Simulation summary

| formula | symmetry | case | theory | result | lab value |
|---|---|---|---|---|---|
| rhombohedral ordered Ga0.4Al0.6P0.6As0.4 | R3m, no. 160 | +1% isotropic strain within the (0001) plane | r²SCAN | lowest optical phonon at the zone centre (negative if imaginary) 54.07 cm⁻¹; mean electronic relative permittivity 8.699; long-wavelength refractive index (mean over directions) 2.949 | - |
| Sn3C5 | P-43m | - | PBEsol | bulk modulus 168 GPa | - |
| rhombohedral CdCN2 | R-3m, no. 166 | -0.5% isotropic strain within the (0001) plane | r2SCAN+D3(BJ)-ATM | calculated band gap 2.84 eV | - |
| Pt2FePd5 | I4/mmm | - | r²SCAN | density 13.76 g/cm³; mean distance to the nearest neighbour 2.749 Å; lattice constant a 5.499 Å; lattice constant c 7.810 Å; mean distance from Pd to its 12 nearest neighbours 2.753 Å; mean distance from Fe to its 12 nearest neighbours 2.753 Å | - |
| YScSeS | Cm | - | PET-OMat-S (machine-learned potential) | transverse speed of sound in a polycrystal 3.188 km/s; elastic Debye temperature 381.7 K | - |
| tetragonal Ta2Se | P4/nmm, no. 129 | +1% isotropic strain within the (001) plane | HISS | calculated band gap 0.00 eV | unstrained Ta2Se (P4/nmm): band gap 0 eV (a metal, no gap) |
| orthorhombic NaHSe | Amm2, no. 38 | - | LDA+SOC | calculated band gap 1.63 eV | - |
| ZrWMo2 | Fm-3m | - | RPA@r2SCAN | formation energy -0.01 eV/atom | - |